First-principles data

r2SCAN predicts that NdP3O9 (C2221) has a volume of 14 Å³ per atom. As measured, it has a volume of 13.35 Å³/atom (diffraction).
r2SCAN gives cubic Ba2YbSbO6 (Fm-3m, No. 225) a volume of 15 Å³ per atom. Experimentally, it has a volume of 14.65 Å³/atom (diffraction).
r2SCAN predicts that tetragonal BaSm2PtO5 (P4/mbm, No. 127) has a volume of 15 Å³ per atom. As measured, it has a volume of 14.64 Å³/atom (diffraction).
r2SCAN+rVV10 predicts that tetragonal CsAgCl2 has a volume of 30 Å³ per atom. In experiments on CsAgCl2 (Cmcm), the volume is 29.84 Å³/atom (diffraction).
r2SCAN+rVV10 gives monoclinic Mg2CdTe3 (Cc, No. 9) a volume of 34 Å³ per atom.
r2SCAN predicts that NpRh3 (Pm-3m) has a volume of 16 Å³ per atom. In the lab, NpRh3 (Pm-3m) shows a volume of 16.41 Å³/atom (diffraction).
r2SCAN gives trigonal LaCuZnAs2 (P3m1, No. 156) a volume of 21 Å³ per atom.
r2SCAN gives PbPa2O6 (P-3m1) a volume of 14 Å³ per atom.
r2SCAN predicts that tetragonal CrSiAsO (P4/nmm, No. 129) has a volume of 18 Å³ per atom.
r2SCAN predicts that Rh2O2F3 (C2/c) has a volume of 11 Å³ per atom.
r2SCAN gives orthorhombic BaB2S3O13 (Pnma, No. 62) a volume of 13 Å³ per atom.
r2SCAN predicts that hexagonal PrZn3P3 (P6_3/mmc, No. 194) has a volume of 20 Å³ per atom. Measurements on it find a volume of 20.11 Å³/atom (diffraction).